DFT-r2SCAN predicts that Ti5MoN6 (C2/m) has a density of states within about 0.4 eV of the Fermi level of 0.432 states/eV per atom.
DFT-PBE gives Cu3ZnO4 (Cmmm) (remark: doubtful) a volume of 9.8 Å³ per atom.
GFN1-xTB (tight binding) gives SnSi4Ge5 (R3m) (+2% biaxial strain in the (11-20) plane) (remark: doubtful: the k-mesh, or the interpolation on it, may be too coarse) a density of states within about 0.2 eV of the Fermi level of 0.072 states/eV per atom.
DFT-PBEsol predicts that cubic germanium(II) selenide has a lattice constant a of 5.561 Å, a density of 5.855 g/cm³ and a mean distance to the nearest neighbour of 2.780 Å. In experiments on it, a = 5.73 Å (high-temperature cubic B1). In experiments on GeSe (orthorhombic, Pnma), the density is 5.6 g/cm³ (298 K).
MACE-MPA-0 (machine-learned potential) predicts that Fe2CoNi (P3m1) has an elastic constant C44 of 40.99 GPa, a Poisson's ratio (Hill average) of 0.362, a longitudinal speed of sound in a polycrystal of 5.244 km/s, a transverse speed of sound in a polycrystal of 2.437 km/s and an elastic Debye temperature of 360.7 K.
MACE-MPA-0 (machine-learned potential) predicts that ordered BaZr0.5Ti0.5O3 (P4/mmm) (under +4.5% shear between [001] and [110]) has an energy relative to the unstrained cell of 8.239 meV/atom and a shear stress of 4.158 GPa.
DFT-PBEsol predicts that orthorhombic chromium(III) vanadate (remark: not the ground state) has a net magnetic moment of 0.50 μB per atom.
AM05 gives ZnGa6SiN8 (P-42m) (+2.4% shear strain between [110] and [001]) a mean electron effective mass of 0.19 electron masses.
DFT (LDA) predicts that MnP-type NiSi (Pnma) (-1.6% biaxial strain in the (001) plane) has a density of states within about 0.2 eV of the Fermi level of 0.282 states/eV per atom.
DFT-PBEsol predicts that wurtzite InAs (P63mc) (-0.5% biaxial strain in the (11-20) plane) has a lowest optical phonon at the zone centre (negative if imaginary) of 33.88 cm⁻¹.
DFT-PBE gives ordered Si0.5Ge0.5O2 (Cmmm) (uniaxial strain ∥ [001]: +1.5%) a lattice constant a of 6.092 Å, a lattice constant b of 6.174 Å, a lattice constant c of 2.843 Å, a density of 5.116 g/cm³, a mean distance to the nearest neighbour of 1.826 Å and a shortest distance from O to its first shell of neighbours of 1.808 Å.
DFT-PBEsol gives ordered Mg0.5Hg0.5S (P-4m2) (biaxially strained by -2.4% in the (001) plane) an energy relative to the unstrained cell of 4.236 meV/atom and a mean in-plane stress, positive in tension of -1.186 GPa.
GFN1-xTB (tight binding) predicts that NbW2MoSe8 (P-6m2) (-1.5% biaxial strain in the (0001) plane) has a volume of 18.3 Å³ per atom.
DFT-PBEsol gives Na2YAgBr6 (Fm-3m) a formation energy of -1.43 eV per atom.
DFT-PBE predicts that TaNiSi2 (Pmn21) has a formation energy of -0.32 eV per atom.
PET-OMat-S (machine-learned potential) predicts that Sn8Ge7C (F-43m) has a formation energy of 0.20 eV per atom.
AM05 gives WCrO6 (P4/mmm) a density of states within about 0.2 eV of the Fermi level of 0.412 states/eV per atom.
PET-OMat-S (machine-learned potential) gives monoclinic tungstia (P21/c) (biaxially strained by -1% in the (001) plane) (remark: doubtful) an energy relative to the unstrained cell of 1.196 meV/atom and a mean in-plane stress, positive in tension of -1.148 GPa.
DFT-PBEsol gives TaTiC (P3m1) a volume of 13.1 Å³ per atom.
PET-OMat-S (machine-learned potential) gives Hf3ZrN4 (Cmmm) a volume of 11.8 Å³ per atom.
DFT-PBEsol gives In5GaBi6 (P-4m2) (remark: doubtful) a density of states within about 0.4 eV of the Fermi level of 0.280 states/eV per atom.
PBE+D3(BJ) gives ZrTiSe4 (P2/m) (-0.5% biaxial strain in the (100) plane) a volume of 22.2 Å³ per atom. When unstrained ZrTiSe4 (P2/m) is measured, the volume is 23.13 Å³/atom (diffraction).
BLYP predicts that indium trifluoride (InF3) (Pm-3m) (lattice fixed to that of ScF3) (remark: doubtful) has a hole mass (harmonic mean over directions) of 2.977 m_e.
AM05 gives PbZr3O4F6 (Fm-3m) (at 12 gigapascals) a computed band gap of 2.58 eV.
SCAN gives AgSe (C2/c) (remark: doubtful: it includes the strain energy of another functional's geometry) an energy relative to the C2/c structure of -19.38 meV/atom.
DFT (LDA) gives TlI-type stannous sulfide (uniaxial strain ∥ [001]: -2.4%) an energy relative to the unstrained cell of 2.997 meV/atom and a uniaxial stress, positive in tension of -1.773 GPa.
SCAN gives ZrSi2Ge3 (I-4m2) a density of states within about 0.2 eV of the Fermi level of 0.272 states/eV per atom.
HSE06@PBE predicts that chalcopyrite magnesium silicon nitride (-3.6% biaxial strain in (001), no Poisson relaxation) has a computed band gap of 4.81 eV. Experiment gives unstrained MgSiN2 (wurtzite-type superstructure, orthorhombic, Pna21) a band gap of 5.6 eV (powder, X-ray absorption and emission spectroscopy).
DFT-r2SCAN gives LiBa3VO6 (R-3c) a largest spin moment on one atom of 0.000 μB.
DFT-PBEsol gives Ba3Al2Pb2 (Immm) a formation energy of -0.45 eV per atom.
DFT-PBEsol predicts that Nd2HgSnO6 (P4/mmm) has a net magnetic moment of 0.67 μB per atom.
DFT-PBE gives MgSn2O5 (Cmcm) ([010] axis strained by +2%, remaining dimensions unchanged) a mean electron effective mass of 0.26 electron masses.